{"compound": "NbCoNi2Al4", "space_group": "P4/mmm, tetragonal", "method": "LDA", "magnetic moment [μB/atom]": 0.1}
{"compound": "C2F6Se", "space_group": "P21/m, monoclinic", "system": "at a pressure of 4.5 GPa", "method": "r2SCAN+D3(BJ)", "computed minimum direct band gap [eV]": 3.313}
{"compound": "YIn3Ge4O14", "space_group": "R-3m", "method": "r2SCAN", "cell volume per atom [Å3/atom]": 11}
{"compound": "Sn4TiSSe9", "space_group": "P3m1, trigonal", "method": "PBEsol+DMFT", "largest long-lived d-shell local moment in the paramagnetic state [μB]": 0.000, "instantaneous d-shell moment (maximum over sites) [μB]": 1.417}
{"compound": "In2Al2P3Sb", "space_group": "R3m, rhombohedral", "system": "biaxial ε_∥ = -2%, (11-20) plane", "method": "PBEsol", "cell volume per atom [Å3/atom]": 24}
{"compound": "Bi2YInO6", "space_group": "Pc", "method": "r2SCANh", "computed bandgap energy [eV]": 4.1}
{"compound": "SrMg2Hg6", "space_group": "Immm", "system": "+3.6% biaxial strain in the (001) plane, other dimensions held", "method": "r2SCAN", "remark": "doubtful", "ΔE vs. the undeformed cell [meV per atom]": 15.18}
{"compound": "Fe7Pd", "space_group": "I4/mmm", "method": "EAM (force field)", "bulk modulus B_0 [GPa]": 177}
{"compound": "SnC9Si2", "space_group": "P-4m2, tetragonal", "system": "+1.2% uniaxial strain parallel to [110]", "method": "AM05", "D(E) averaged from about 0.4 eV below to about 0.4 eV above E_F [states/eV per atom]": 0.059}
{"compound": "CaNb2In4", "space_group": "I4/mmm", "method": "HISS", "remark": "without LO-TO splitting", "highest Γ-point phonon frequency [cm^-1]": 221}
{"compound": "InGa6P4Sb3", "space_group": "Cm, monoclinic", "method": "mTASK", "threshold energy for strong absorption (10 per micrometer) [eV]": 2.443, "reflectance R at λ = 589 nm [%]": 31.46, "index of refraction at 589 nm": 3.540, "imaginary part of the refractive index at 589 nm": 0.223, "index of refraction at 193 nm": 1.784, "imaginary part of the refractive index at 193 nm": 2.707}
{"compound": "K2MgC2O6", "space_group": "R-3m, rhombohedral", "method": "HSE06@PBE", "computed minimum direct band gap [eV]": 6.238}
{"compound": "MnCl2 (manganese dichloride)", "space_group": "P4/nbm, tetragonal", "method": "PBEsol", "ρ_calc [g/cm3]": 3.409, "average nearest-neighbor distance ⟨d_NN⟩ [Å]": 2.415, "lattice parameter along the a axis [Å]": 6.336, "length of lattice vector c [Å]": 6.107, "average nearest-neighbor distance at the 3-coordinate Cl site [Å]": 2.593, "experiment": "MnCl2 (R-3m): density = 2.98 g/cm³ (given as specific gravity)"}
{"compound": "La2ScTe", "space_group": "R-3m, rhombohedral", "method": "LAK", "D(E) averaged from about 0.2 eV below to about 0.2 eV above E_F [states/eV per atom]": 0.804, "Fermi velocity averaged over the Fermi surface [10⁵ m/s]": 2.670}
{"compound": "CrRh4", "space_group": "I4/m, tetragonal", "method": "LDA", "D(E) averaged from about 0.2 eV below to about 0.2 eV above E_F [states/eV per atom]": 1.146, "degree of spin polarisation around E_F [%]": 15.62, "largest atomic spin magnetic moment [μB]": 1.735}
{"compound": "Cu2HgSnTe4", "space_group": "I-42m", "system": "-1.5% biaxial strain in the (100) plane", "method": "r2SCAN", "ΔE vs. the undeformed cell [meV per atom]": 2.618, "average in-plane normal stress (+ tensile, − compressive) [GPa]": -0.897}
{"compound": "Ru2Ir4CoCu", "space_group": "C222, orthorhombic", "method": "HSE06", "magnetic moment [μB/atom]": 0.6}
{"compound": "Ca2N2Cl", "space_group": "C2/c, monoclinic", "method": "PBEsol", "formation energy per atom [eV/atom]": -1.3}
{"compound": "AsSeO", "space_group": "I4/mmm, tetragonal", "method": "r2SCAN", "computed bandgap energy [eV]": 0.0}
{"compound": "beta-krypton difluoride", "system": "at a pressure of 3 GPa", "method": "SevenNet-l3i5+D3(BJ) (machine-learned potential)", "cell volume per atom [Å3/atom]": 18}
{"compound": "TaO2", "space_group": "I41/a", "method": "WC", "electron effective mass [mₑ]": 1.53}
{"compound": "SiBi4Se7", "space_group": "P-3m1, trigonal", "system": "biaxial ε_∥ = -1.5%, (0001) plane", "method": "SCAN0", "computed bandgap energy [eV]": 1.5}
{"compound": "TiAu4", "space_group": "I4/m, tetragonal", "system": "+3% [110] uniaxial strain, lateral dimensions fixed", "method": "SevenNet-0 (machine-learned potential)", "ΔE vs. the undeformed cell [meV per atom]": 7.006, "σ (uniaxial, tension positive) [GPa]": 4.065}
{"compound": "MgYNO", "space_group": "Pca21, orthorhombic", "method": "OFR2", "electron effective mass [mₑ]": 0.27}
{"compound": "TiCu4Cd", "space_group": "F-43m, cubic", "method": "r2SCAN", "formation energy per atom [eV/atom]": -0.1}
{"compound": "cubic perovskite LaCuO3", "method": "WC", "cell volume per atom [Å3/atom]": 11, "experiment": "LaCuO3 (P4/mmm): volume = 11.59 Å³/atom (diffraction)"}
{"compound": "Sc5SiTe4", "space_group": "I4/m", "system": "+3% biaxial strain in the (001) plane", "method": "r2SCAN", "computed bandgap energy [eV]": 0.0}
{"compound": "CuSnSb2", "space_group": "I-42d, tetragonal", "system": "at a pressure of 4.5 GPa", "method": "r2SCAN", "cell volume per atom [Å3/atom]": 28}
{"compound": "NbWMoS6", "space_group": "Cm, monoclinic", "system": "using the NbWMoSe6 cell parameters", "method": "r2SCAN+rVV10", "average nearest-neighbor distance ⟨d_NN⟩ [Å]": 2.440, "average nearest-neighbor distance at the 3-coordinate S site [Å]": 2.460}
{"compound": "LiYbAu2P2", "space_group": "P-3m1, trigonal", "method": "PET-OMat-S (machine-learned potential)", "lowest optical phonon frequency at Γ (imaginary shown as negative) [cm^-1]": 52.97}
{"compound": "Ag2Al", "space_group": "Cmmm", "system": "+1% uniaxial strain along [010], other dimensions held", "method": "EAM (force field)", "remark": "doubtful: it relaxed to a cell whose proportions differ from the given one's by over 8%", "ΔE vs. the undeformed cell [meV per atom]": 0.631, "σ (uniaxial, tension positive) [GPa]": 1.163}
{"compound": "Sn7Si4C3", "space_group": "R3m, rhombohedral", "method": "PET-OMat-S (machine-learned potential)", "formation energy per atom [eV/atom]": 0.5}